Simulation summary

formula	space group	case	method	calculated minimum vertical band gap [eV]	measured
LiInS2	P3m1	-	DFT (LDA)	0.579	LiInS2 (orthorhombic wurtzite-type (beta-NaFeO2 type), Pna21): band gap 3.72 eV (single crystal, 80 K, optical absorption edge)
1T-PtS2	-	on the lattice of PtSe2	hybrid DFT (HSE06)	1.121	-
SnSiO4	Cmmm	-	rVV10	1.645	-
WMoO6	No. 99	+3% uniaxial strain along [100], other dimensions held	LAK	0.595	-
PtSnSe4	-	two-dimensional structure, +1.2% uniaxial strain in its plane, at right angles to a shortest lattice vector	PBE0@PBE	2.431	-
Mo3WS6Se2	No. 6	-	PBE+D3(BJ)	1.301	-
K2Na2H4SeS3	Cm	-	DFT (LDA)	2.564	-
ZrCl4	No. 13	on the lattice of SnCl4	PBE0	5.609	-
Al6Se5S	Cm	-	r²SCAN+D4	1.876	-
Bi2Br3I3	-	two-dimensional structure, +4.8% uniaxial strain in its plane, at right angles to a shortest lattice vector	PW91	2.698	-
GaZn2CuS4	No. 121	+1% uniaxial strain along [001]	HSE06+D3(BJ)	2.678	-
tetragonal HgAg2I4	-	-	PBE0@PBE	2.918	HgAg2I4 (I-4): band gap 2.45 eV (nanostructure, diffuse reflectance)
thortveitite-type In2Ge2O7	C2/m	-	HSEsol	3.708	band gap 4.43 eV
AlGa5P6	No. 6	-	HSE06@PBE	2.277	-
rutile MgF2	No. 136	-3% uniaxial strain along [100]	GW (G₀W₀@PBE)	11.44	unstrained MgF2 (P42/mnm): band gap 12.4 eV (reflectance)
GaAlAsSb	P3m1	at 1.5 GPa	rSCAN	0.741	-
K4CdAs2	R-3m	-	HSE06@PBE	1.336	-
MgCs4As2Cl12	No. 166	+1% biaxial strain in the (10-10) plane, other dimensions held	HSE06@PBE	4.194	-
LaH2F	No. 191	+2% uniaxial strain along [11-20]	DFT (PBE)	2.437	-
MoZrO5	No. 6	-	DFT (LDA)	1.233	-
Ba8P4OH2	No. 139	on the lattice of Ba8As4OH2	hybrid DFT (HSE06)	1.305	-
GaP	No. 166	at 4 GPa	GW (G₀W₀@PBE)	1.890	GaP (F-43m) at ambient pressure: smallest direct gap 2.78 eV (E0 end point of the alloy series)
tetragonal Ruddlesden-Popper Hf2Sr3O7	-	+1% uniaxial strain along [110]	DFT (PBE)	3.990	-
VInO4	No. 65	-	DFT (r2SCAN)	0.928	-
Al2PAs	No. 160	+1% biaxial strain in the (0001) plane	HSE06@PBE	2.877	-
2H-SiC	No. 186	+1.2% biaxial strain in the (10-10) plane	GFN1-xTB (tight binding)	4.112	unstrained SiC (3C, F-43m): smallest direct gap 6.0 eV (298 K)
Al8AsP3Sb4	R3m	at 3 GPa	PBE0@PBE	1.593	-
HfSSe	No. 156	+1.5% uniaxial strain along [1-100], other dimensions held	PBE+D3(BJ)	1.484	-
PbCu4P10	No. 160	-	PBEsol+D3(BJ)	0.864	-
Al2Ga3As2Sb3	No. 44	-	optB86b-vdW	0.282	-
AlScN2	No. 166	+3% uniaxial strain along [11-20]	DFT (LDA)	2.404	-
CdTiCl6	-	sheet, +2.4% biaxial strain in its plane	GLLB-SC	3.691	-